According to r2SCAN+D3(BJ), C7H3ClN2O2 (space group P-1, No. 2) (under an applied pressure of 3 GPa) (remark: doubtful) has a m_h* (harmonic average over directions) of 2.796 mₑ.
At the DFT-r2SCAN level, CaPb2O5 (space group P-1) shows a mean atomic volume of 15 Å³ per atom.
At the DFT-HSE06 level, Ba2Ag3Se2P2 (space group I4/mmm) shows a calculated electronic band gap of 0.0 eV.
According to TM, Bi3NbO7 (space group C222_1, No. 20) has an average electron effective mass of 0.60 mₑ.
At the r2SCAN-L level, Ta2IrAl3 (space group P63/mmc) (at 16 GPa) shows a mean atomic volume of 14 Å³ per atom.
At the rVV10 level, C16H12N8Se2 (space group P-1, No. 2) (under an applied pressure of 3 GPa) shows a mean atomic volume of 9 Å³ per atom.
At the r2SCAN+D3(BJ) level, ordered HfS0.8Se1.2 (space group C2/m, No. 12) shows a formation energy of -1.7 eV/atom.
At the WC level, AlAuSTe (space group I2_12_12_1, No. 24) shows an average electron effective mass of 0.09 mₑ.
At the DFT-PBEsol level, BaAl4O7 (space group C2/c) (+1.2% uniaxial strain along [001]) (remark: doubtful) shows a m_h* (harmonic average over directions) of 1.801 mₑ.
According to DFT-r2SCAN, CuLa3 (space group Imm2, No. 44) has a mean atomic volume of 30 Å³ per atom.
At the rev-vdW-DF2 level, CoMn2O4S2 (space group Cm, No. 8) shows a net magnetic moment μ of 0.6 μ_B/atom.
According to MACE-MPA-0 (machine-learned potential), Au (space group Fm-3m) has a G_Hill of 19.48 GPa, a VRH Young's modulus of 55.76 GPa, an elastic constant C11 of 151.0 GPa, an elastic constant C12 of 127.3 GPa, an elastic constant C44 of 27.16 GPa and a ν_H of 0.431. When it is measured, the shear modulus is 27.5 GPa, the Young's modulus is 82.7 GPa (fcc), the C11 is 186 GPa (single crystal, 298 K, adiabatic), the C12 is 157 GPa (fcc, single crystal, 298 K), the C44 is 42 GPa (fcc, 298 K) and the Poisson's ratio is 0.44 (fcc).
At the DFT-r2SCAN level, Cu4GeHg2Se8Sn (space group Amm2, No. 38) (under +0.75% shear between [010] and [100]) shows an average nearest-neighbor distance ⟨d_NN⟩ of 2.458 angstrom and a longest Se bond length in the first coordination shell of 2.708 angstrom.
According to PBEsol+DMFT, HfMoSi4Ti4 (space group P4/m, No. 83) has a highest long-lived on-site d-electron moment in the paramagnetic (PM) phase of 0.072 μB, a maximum instantaneous local moment of a d shell of 1.755 μB and a m*/m_band of 1.109.
According to SevenNet-l3i5 (machine-learned potential), Ir2TaV (space group P4/mmm, No. 123) (ordered, space group P4/mmm, 0% unlike pairs) has a mean atomic volume of 15 Å³ per atom.
At the sX-LDA level, orthorhombic BaSi2 (space group Pnma) shows a calculated direct band gap of 1.131 eV. Experimentally, BaSi2 (Pnma) has a smallest direct gap of 1.39 eV (film, 500 nm, 295 K, direct absorption edge from photocurrent spectrum).
According to DFT-HSE06, AgNaTe (space group Cmme, No. 67) has a calculated direct band gap of 3.050 eV.
According to rev-vdW-DF2, Se2Sn3Te (space group Cmc2_1, No. 36) has a mean atomic volume of 34 Å³ per atom.
According to DFT-PBEsol, Al2O6Te (space group P-31m, No. 162) has an average electron effective mass of 0.31 mₑ.
At the LAK level, CsBaH3 (space group Pm-3m) shows a formation energy of -0.4 eV/atom.
According to optPBE-vdW, In2SSnTe2 (space group P3m1, No. 156) has a calculated electronic band gap of 0.0 eV.
According to HISS, AgTa5 (space group C2/m, No. 12) has a N(E) within ~0.2 eV of E_F of 0.545 states/eV per atom.
According to DFT-PBEsol, L10 PtFe (space group P4/mmm) (remark: not the ground state) has a net magnetic moment μ of 0.0 μ_B/atom. In the lab, PtFe (P4/mmm) shows a net moment of 1.7 μB/atom.
According to DFT-r2SCAN, Fe2Ge3La2Si (space group P1, No. 1) has a mass per unit volume of 6.981 g/cc, an average nearest-neighbor distance ⟨d_NN⟩ of 2.503 angstrom, a unit-cell edge length a of 6.135 angstrom, a unit cell dimension b of 6.138 angstrom and a lattice parameter c of 8.377 angstrom.
According to PET-OMat-S (machine-learned potential), AlIn4PSb4 (space group R3m, No. 160) has a G_Hill of 19.34 GPa, a VRH Young's modulus of 50.17 GPa, an elastic constant C11 of 68.30 GPa, an elastic constant C12 of 30.44 GPa, an elastic constant C13 of 22.64 GPa and an elastic constant C33 of 83.91 GPa.
At the HISS level, HfNi6Zn (space group P-6m2, No. 187) shows a net magnetic moment μ of 0.2 μ_B/atom.
At the r2SCANh level, Au2Bi2NaRb3 (space group Pm, No. 6) shows a calculated direct band gap of 1.394 eV.
According to DFT-r2SCAN, Ga4IrPtSr2 (space group Amm2, No. 38) has a mean atomic volume of 22 Å³ per atom.
At the rVV10 level, C8H6N2O2S4 (space group P-1, No. 2) shows a formation energy of -0.2 eV/atom.
According to r2SCAN+D3(BJ), MoTaS2Se2 (space group P-6m2) (-1.6% biaxial strain in the (0001) plane) has a N(E) within ~0.2 eV of E_F of 0.458 states/eV per atom.
At the DFT-PBEsol level, Cu3Ti2 (space group Cmcm, No. 63) (under +3% shear between [001] and [100]) shows a net magnetic moment μ of 0.2 μ_B/atom.
At the r2SCAN+D3(BJ) level, HfS2Te2W (space group P-3m1, No. 164) shows a N(E) within ~0.4 eV of E_F of 0.454 states/eV per atom.